DFT results

[revPBE] cesium manganese tribromide (P6_3/mmc): bulk modulus = 8 GPa
[HSE06+D3] V5Ge3 (I4/mcm): spin moment of V = 1.60 μB
[G₀W₀@PBE] RbY(TeO3)2 (Pnma), geometry optimized with r2SCAN: theoretical least direct gap = 5.13 eV
[PBE0] B3 aluminium arsenide: electronic permittivity = 8.03; vs measured: electronic permittivity 8.16 (300 K)
[HSEsol] Cr5Ge3 (I4/mcm): lattice constant a = 9.904 Å, lattice constant c = 4.925 Å; vs measured: a = 9.41, c = 4.783 Å (D8_m (W5Si3 type))
[PBE0] berthierite (FeSb2S4): lattice constant a = 11.657 Å, lattice constant b = 3.765 Å, lattice constant c = 14.663 Å; vs measured: a = 11.401, b = 3.758, c = 14.148 Å (diffraction, on the paper's own axes)
[GGA-PBE] K2Mg(CO3)2 (R-3m): elastic constant C33 = 48.5 GPa, elastic constant C44 = 12.5 GPa, elastic constant C66 = 48.8 GPa
[optB86b-vdW] CaFe4Sb12 (Im-3): lattice constant a = 9.142 Å; vs measured: a = 9.156 Å (powder X-ray diffraction)